Computed values

| formula | symmetry | experimental value | method | formation energy [eV per atom] |
|---|---|---|---|---|
| KNa₃S₄ | Pmm2 | - | r²SCAN | -1.01 |
| SnF2 | Pbcn | SnF2 (C2/c): formation enthalpy -672.1 kJ/mol (at 298 K, by solution calorimetry) | r2SCAN+rVV10 | -2.45 |